formula  symmetry  case  theory  remark  result  experiment
Hf4TaC5  I4/m  neutral C vacancy (next to 4 Hf and 2 Ta), 30-atom cell  DFT-r2SCAN  -  D(E) averaged from about 0.4 eV below to about 0.4 eV above EF 0.172 states/eV per atom  -
Ge1 Hf1 Si3 Ti1  C2  -  DFT-PBE  -  D(E) averaged from about 0.4 eV below to about 0.4 eV above EF 0.339 states/eV per atom  -
CsRbSnI6  F-43m  Te substituting for I, 4.17% Te  DFT-PBEsol  -  ⟨dNN⟩ at the dopant site 2.846 Å; relative variation of the volume per atom -1.038 %  -
Al1 Fe3  Fm-3m  -  DFT-PBEsol  -  D(E) averaged from about 0.4 eV below to about 0.4 eV above EF 0.975 states/eV per atom; near-EF spin polarization -24.59 %; maximum spin magnetic moment on a single atom 2.300 Bohr magnetons  ordered moment = 1.5 μB (for Fe)
Ca1 N2  I4/mmm  C on the N site (C_N), 25% C substitution  DFT-r2SCAN  -  a 3.653 Å; lattice parameter c 6.021 Å; ⟨dNN⟩ at the dopant site 1.217 Å; relative variation of the volume per atom 5.123 %  -
Al1 B1 N2  -  (11-20)-oriented slab, thickness ≈ 7 Å, indexed as {110} in the underlying cubic cell, Sb substituted for the outermost Al  HSE03  -  E_vac − E_CBM 2.6 eV  -
Ca2 N3 V1  C2/c  (001) surface plane, 5.7 Å slab  DFT-PBEsol  -  calculated minimum direct band gap 1.570 eV  -
In4 Ni1  Ccce  (110) surface plane, 5.4 Å slab  DFT-PBE  doubtful: it includes the strain energy of another functional's geometry  E_surf 0.5 J/m^2  -
Ag1 Br1 Cl3 Li3  I4mm  (100) surface plane, 10.3 Å slab  DFT-PBE  -  E_vac − E_CBM 3.2 eV  -
2H-SiC  P63mc  (10-10) surface plane, 5.4 Å layer with hydrogen surface passivation  PBEsol+D3(BJ)  -  calculated minimum direct band gap 3.361 eV  bulk SiC (3C, F-43m): smallest direct gap = 6.0 eV (298 K)
Cr1 Na2 O4  Cmcm  -  LDA+U  -  hole effective mass mh* harmonically averaged over directions 3.018 mₑ  -
In1 N1  -  (10-10)-oriented slab, thickness ~12 Å, Sc replacing the outermost In atoms  DFT-PBE  -  ionisation energy 3.6 eV  -
MnP-type WP  Pnma  (100) surface plane, 5.8 Å slab  DFT-PBE  -  D(E) averaged from about 0.2 eV below to about 0.2 eV above EF 0.547 states/eV per atom  -
GdY2Fe9  R3m  -  SevenNet-l3i5 (machine-learned potential)  -  atomic volume 15 Å³/atom  -
ordered Mg0.5Zn0.5Se  P63mc  (10-10) surface plane, 10.8 Å slab  DFT-PBE  -  mean distance to the closest neighbouring atom 2.458 Å; vertical distance between the film's topmost and bottommost nuclei 10.28 Å; shortest interatomic distance 2.313 Å  -
rutile-type SiO2  -  (001) surface plane, 6.7 Å slab  rigid-ion Morse (force field)  -  E_surf 2.6 J/m^2  SiO2 (amorphous): mean surface energy = 0.259 J/m² (296 K, surface enthalpy, dried precipitated silica gel, heat of solution calorimetry)
Mg3Cd3S4Se2  Cm  neutral S vacancy (site 4 of 4), 36-atom cell, from the pure elements  MACE-MPA-0 (machine-learned potential)  -  formation energy 2.4 eV  -
Ag2 Ge1 Mg1 Te4  Ama2  -  DFT-PBEsol  -  ρ_calc 5.498 g/cc; mean distance to the closest neighbouring atom 2.666 Å; a 8.976 Å; lattice parameter b 8.923 Å; lattice parameter c 12.42 Å; mean interatomic distance between tellurium and its 4 nearest neighbouring atoms 2.726 Å  -
ordered AlP0.5As0.5  P3m1  neutral vacant As site (Va_As), biaxially strained by +1.2% in the (0001) plane, supercell of 36 atoms, pure-element chemical potentials  MACE-MPA-0 (machine-learned potential)  -  formation energy 3.5 eV  -
Al1 Ga1 In1 N3  P21  (001) surface plane, 9.8 Å slab  DFT (LDA)  -  ionisation energy 6.4 eV  -
monoclinic InSe  -  2D form, thickness of 2 layers  PBE+D3(BJ)  -  cleavage energy Ecl 0.5 J/m^2  -
Sn2ZnO3  -  neutral Sn-on-Zn antisite in a sheet, 36-atom cell  DFT-HSE06  -  calculated width of the largest electronic gap close to EF 3.377 eV; calculated gap between the highest occupied and lowest unoccupied levels 3.377 eV  -
N2 Nb1 V1  Cmc21  (110) surface plane, 7.9 Å slab  DFT-PBEsol  -  D(E) averaged from about 0.2 eV below to about 0.2 eV above EF 0.656 states/eV per atom  -
Mo1 Nb2 S10 W2  Cm  2D form, 1-layer-thick film  rVV10  -  calculated band gap 0.0 eV  -